crystal & space group & system & method & result & expt. \\
\hline
SrZnPF & P4/nmm, No. 129 & - & the study of doping limits (r2SCAN, against HSE06's band edges) & n-type pinning energy below the CBM 0.19 eV & - \\
SrAu$_{2}$ & P6/mmm, No. 191 & - & r2SCAN+rVV10 & magnetic moment per atom 0.00 μB/atom & - \\
Sc$_{4}$TcPt$_{11}$ & I4/mmm, No. 139 & - & r²SCAN & volume per atom 15.8 Å^3/atom & - \\
ordered NiGe$_{0.4}$Si$_{0.6}$ & P2$_{1}$/c, No. 14 & - & r²SCAN & volume per atom 12.4 Å^3/atom & - \\
NaLiSc$_{2}$Te$_{4}$ & R-3m, No. 166 & - & HSE06 & calculated band gap 1.30 eV & - \\
NaLi$_{2}$NbSi$_{4}$O$_{12}$ & C2, No. 5 & - & HSE06 & calculated minimum direct energy gap 6.07 eV & - \\
Y$_{2}$Sc$_{3}$Si$_{4}$ & Pnma, No. 62 & - & LDA & E$_{form}$ -0.92 eV atom⁻¹ & - \\
AgAlSi2As4 & I-4 & - & HSE06+D3 & volume per atom 21.4 Å^3/atom & - \\
Ni$_{5}$O$_{6}$ & Cm, No. 8 & - & r2SCAN+U+rVV10 & largest local moment 1.66 μ_B; μ_0M_s 0.00 T; energetic preference for ferromagnetism over the lowest-lying alternative ordering -99 meV per magnetic atom & - \\
Ca$_{4}$Ni$_{11}$FeO$_{16}$ & P-1, No. 2 & - & r2SCAN+U & K$_{0}$ 173 GPa & - \\
Cu2 Nd1 Si2 & I4/mmm, No. 139 & (102) face & r²SCAN & work function 3.46 eV & - \\
Al$_{2}$Si$_{2}$O$_{7}$ & Aea2, No. 41 & - & HSE06 & calculated band gap 6.19 eV & - \\
ScHf$_{2}$Ge$_{4}$VSe$_{12}$ & P312, No. 149 & - & r2SCAN+rVV10 & volumetric mass density 5.65 g/cm^3; energy relative to the most stable decomposition products 90 meV atom⁻¹; E$_{coh}$ 4.42 eV atom⁻¹; density of states at the Fermi energy 0.19 per eV per atom & - \\
L12 VAl3 & Pm-3m & (111) surface, slab: large & RPBE & ΔE_O (RPBE) -1.06 eV & - \\
Mg2ZnBeTe4 & Pc & - & HSE06 & calculated band gap 3.18 eV & - \\
Hf$_{2}$As$_{4}$O$_{13}$ & P2$_{1}$, No. 4 & - & HSE06 & calculated minimum direct energy gap 4.60 eV; calculated band-gap energy (incl. SOC) 4.53 eV & - \\
zinc-blende GaSb & F-43m & - & HSE06 & calculated minimum direct energy gap 0.75 eV; calculated band-gap energy (incl. SOC) 0.51 eV; volumetric mass density 5.50 g/cm^3; energy relative to the most stable decomposition products -252 meV atom⁻¹ & band gap 0.7 eV (sphalerite), band gap 0.67 eV, density 5610 kg/m³ (zincblende, 298 K) \\
Zn3SnAs2Te2 & P-4m2 & - & r2SCAN+rVV10 & E$_{form}$ -0.39 eV atom⁻¹ & - \\
GdY$_{2}$Sc$_{3}$O$_{6}$(O$_{2}$)$_{3}$ & Cm, No. 8 & - & HSE06 & calculated band gap 3.88 eV & - \\
Nb$_{3}$V & Fm-3m, No. 225 & (210) slab & r2SCAN+rVV10 & E$_{surf}$ 2.69 J m-2 & - \\
Zr$_{4}$VMoC$_{2}$N$_{2}$ & Pmma, No. 51 & - & r²SCAN & K$_{0}$ 237 GPa & - \\
ScVSi & P4/nmm, No. 129 & - & r²SCAN & volumetric mass density 4.14 g/cm^3; energy relative to the most stable decomposition products 2 meV atom⁻¹; E$_{coh}$ 5.14 eV atom⁻¹; density of states at the Fermi energy 0.50 per eV per atom & - \\
LiCuP$_{2}$N$_{4}$ & P222$_{1}$, No. 17 & - & HSE06 & calculated minimum direct energy gap 3.58 eV & - \\
MoOsIr2 & P2/m & - & r²SCAN & volumetric mass density 19.37 g/cm^3; energy relative to the most stable decomposition products 89 meV atom⁻¹; E$_{coh}$ 7.22 eV atom⁻¹; density of states at the Fermi energy 0.55 per eV per atom & - \\